First-principles data

## Na4 O8 S1 Se1 (F222), F-for-O substitution (F_O) (4-fold site), 1 in 16
SevenNet-0+D3(BJ) (machine-learned potential) results
energy of substitution: -0.66 eV

## C1 Si3 (Imm2)
DFT-r2SCAN results
unit-cell parameter a: 3.398 Å
lattice constant b: 11.55 Å
c: 6.061 Å

## BaFe2S3 (Cmcm)
DFT-PBEsol results
unit-cell parameter a: 8.588 Å
lattice constant b: 10.37 Å
c: 5.120 Å
density ρ: 5.028 g cm⁻³
average nearest-neighbor distance: 2.318 Å
mean nearest-neighbour (NN) distance of barium for a coordination number of 18: 3.519 Å
measured: a = 8.784, b = 11.219, c = 5.286 Å (diffraction, on the paper's own axes)

## Co1 Ni1 Si4 (P4/mmm), (101) face, 12.3 Å film
DFT-PBEsol results
E_surf: 1.56 J m⁻²

## Al1 As3 Ga2 (P3m1), (11-20) face, 6.1 Å film
DFT-PBE results
average nearest-neighbor distance: 2.479 Å
film thickness t from the outermost nuclear positions: 4.562 Å
shortest interatomic contact: 2.456 Å

## Ge1 Li1 O5 Ta1 (C2/c)
PBE0 results
calculated bandgap: 6.19 eV

## Au3Cd (Pm-3m), neutral Cd vacancy, 32-atom cell, Cd-rich
MACE-MPA-0 (machine-learned potential) results
E_f: 0.93 eV

## YGaAlN3 (Cm)
DFT-PBE results
unit-cell parameter a: 5.858 Å
lattice constant b: 10.26 Å
c: 5.228 Å
density ρ: 4.813 g cm⁻³
average nearest-neighbor distance: 1.981 Å
angle between the a and c axes of the conventional cell: 90.09 deg

## Bi2 Se1 Te2 (R-3m), two-dimensional crystal, 2 layers
PBE+D3(BJ) results
average nearest-neighbor distance: 3.054 Å
vertical height h between the lowest and highest atoms: 17.19 Å
mean layer spacing: 9.946 Å

## Br1 N1 Nb1 (P3m1), two-dimensional crystal, 3 layers
DFT (LDA) results
near-Fermi-level density of states (DOS, window half-width ≈ 0.2 eV): 1.135 states/eV per atom

## Cu2 La1 Si2 (I4/mmm), (100) face, 4.1 Å film
DFT-PBEsol results
work function φ: 3.80 eV

## orthorhombic PbF2, (001) face, 11.5 Å film
DFT-r2SCAN results
average nearest-neighbor distance: 2.381 Å
film thickness t from the outermost nuclear positions: 9.700 Å
shortest interatomic contact: 2.269 Å

## Ge4SSe3 (Pm)
rev-vdW-DF2 results
isotropic shear modulus μ (Hill approximation): 19.62 GPa
Young's modulus E in the Hill approximation: 48.03 GPa
Poisson's ratio (Hill): 0.224

## Ni3 Si1 W2 (P63/mmc), Nb-for-W substitution (Nb_W), 25% Nb
DFT-PBEsol results
near-Fermi-level density of states (DOS, window half-width ≈ 0.4 eV): 1.029 states/eV per atom

## wurtzite GaSb (P63mc), (10-10) face, 11.2 Å film
PET-MAD-S 1.6 (machine-learned potential) results
E_surf: 0.49 J m⁻²

## Ge1 Si1 Sn1 (Imm2), (100) face, 4.1 Å film, hydrogen-capped
DFT-PBEsol results
calculated bandgap: 1.79 eV

## Ge1 Se1 Sn1 Te1 (Pm)
DFT-PBE results
calculated minimum direct energy gap: 0.565 eV

## Ga2 O3 (R-3), (11-20) face, 10.2 Å film
HSE06@PBE results
ionization energy: 9.06 eV

## K1 La1 O6 Ti2 (P4/mmm), neutral K-site vacancy (V_K), 40-atom cell, from the pure elements
MACE-MPA-0 (machine-learned potential) results
E_f: 3.26 eV

## Ga1 In1 N2 (P3m1), (11-20) face, 8.4 Å film
PBE+D3(BJ) results
ionization energy: 5.26 eV

## Ge2 Ni1 Pd1 (Pmn21)
DFT-PBEsol results
remark: doubtful: it includes the strain energy of another functional's geometry
ΔH_f: -0.39 eV per atom

## Al1 Co1, (110) slab, about 8 Å thick
RPBE results
near-Fermi-level density of states (DOS, window half-width ≈ 0.2 eV): 0.698 states/eV per atom

## Au1 Pd1 (P4/nmm), (110) face, 4.0 Å film
DFT-PBE results
near-Fermi-level density of states (DOS, window half-width ≈ 0.2 eV): 1.263 states/eV per atom

## rock salt MgO, (110) face, 22.5 Å film
WC results
calculated bandgap: 2.20 eV
measured: bulk MgO (Fm-3m): band gap 7.6 eV

## C1 N1 Sc2 (P4/mmm)
MACE-MPA-0 (machine-learned potential) results
θ_D^el: 730.5 K

## CrBr3 (R-3), sheet, 1 layer
DFT (LDA) results
remark: doubtful
average electron effective mass: 2.31 mₑ

## NbCrAlC (P-6m2), (11-20) surface, 7.4 Å film
DFT-PBEsol results
remark: doubtful
average nearest-neighbor distance: 2.159 Å
film thickness t from the outermost nuclear positions: 5.983 Å
shortest interatomic contact: 1.897 Å

## S1 Ti1 (P63/mmc), (10-10) face, 5.5 Å film
DFT-PBE results
remark: doubtful: it includes the strain energy of another functional's geometry
E_surf: 0.94 J m⁻²

## half-Heusler LiMgBi
DFT-PBEsol results
unit-cell parameter a: 6.753 Å
measured: a = 6.76 Å (antifluorite type)

## LiH2OBr (Cmcm), I substituting for Br, 1 in 8
B3LYP results
calculated largest spacing between adjacent energy levels near the Fermi level: 5.714 eV
calculated energy gap between occupied and unoccupied states: 5.714 eV

## Ba2 La1 O6 Ta1 (R-3), Sn-for-Ta substitution (Sn_Ta), 1 in 4
DFT-PBEsol results
total magnetic moment per cell: 1 μ_B
largest atomic spin magnetic moment: 0.100 μ_B

## S1 Ta1 Te1 (I-4m2)
r²SCAN+SOC results
remark: doubtful
near-Fermi-level density of states (DOS, window half-width ≈ 0.4 eV): 0.603 states/eV per atom